First-principles data

Q: What does r²SCAN give for rubidium iodide (space group P6$_{3}$/mmc)?
A: The transverse sound velocity v$_{t}$ of the polycrystalline aggregate is 1.206 km/s and the elastic-constant Debye temperature T$_{D}$ is 108.3 K.
In experiments on RbI (Fm-3m), the transverse speed of sound is 1.198 km/s (298 K). In experiments on RbI (phase not stated), the Debye temperature is 115 K (100 to 300 K, calorimetric, chosen to fit specific heat at 100-300 K).

Task: estimate the GGA-PBEsol result for HgMg$_{6}$S$_{6}$Se (space group R3m) (remark: without LO-TO splitting).
Answer: highest phonon wavenumber at q = 0 (without LO–TO splitting) 404 cm-1

Task: estimate the GGA-PBEsol result for MgBeSe2 (space group I-42d).
Answer: CBM effective mass 0.38 m₀

Q: What does SCAN+rVV10 give for ordered AlP$_{0.2}$As$_{0.2}$Sb$_{0.6}$ (space group R3m) (remark: doubtful: it includes the strain energy of another functional's geometry)?
A: The enthalpy of formation is -0.31 eV/atom.

Q: What does SOGGA give for AlAuTe$_{2}$ (space group I$\bar{4}$2d) (remark: doubtful: the gap is so narrow that the bands may be inverted)?
A: The directionally averaged hole effective mass (harmonic mean) is 0.083 m₀.

Q: What does r²SCAN give for Ga2Al3N5 (space group R3m)?
A: The enthalpy of formation is -1.26 eV/atom.

Task: estimate the r²SCAN result for Sn2Ge3Se6 (space group C2).
Answer: volumetric mass density 5.507 g cm⁻³, average nearest-neighbor distance ⟨d$_{NN}$⟩ 2.656 Å, lattice constant a 6.919 Å, lattice parameter b 12.11 Å, lattice constant c 7.054 Å and cell angle beta (conventional cell) 108.5 °

Q: What does GGA-PBEsol give for Sc3Pt2In (space group P4/mmm)?
A: The softest optical mode frequency at q = 0 (negative if unstable) is 51.99 cm-1.

Task: estimate the MACE-MPA-0 (machine-learned potential) result for InMnTi$_{2}$ (space group Cmmm) (remark: doubtful: it relaxed to a cell whose proportions differ from the given one's by over 8%).
Answer: cell volume per atom 16.1 Å^3/atom

Q: What does N12 give for NiAlGe (space group F-43m) (at 8 GPa)?
A: The cell volume per atom is 13.5 Å^3/atom.

Task: estimate the r2SCAN+rVV10 result for ordered GeSSe$_{0.5}$Te$_{0.5}$ (space group P3m1).
Answer: enthalpy of formation -0.16 eV/atom

Q: What does PET-OMAD-S (machine-learned potential) give for PdCuMg2 (space group P4/mmm) (remark: without LO-TO splitting)?
A: The highest phonon wavenumber at q = 0 (without LO–TO splitting) is 292 cm-1.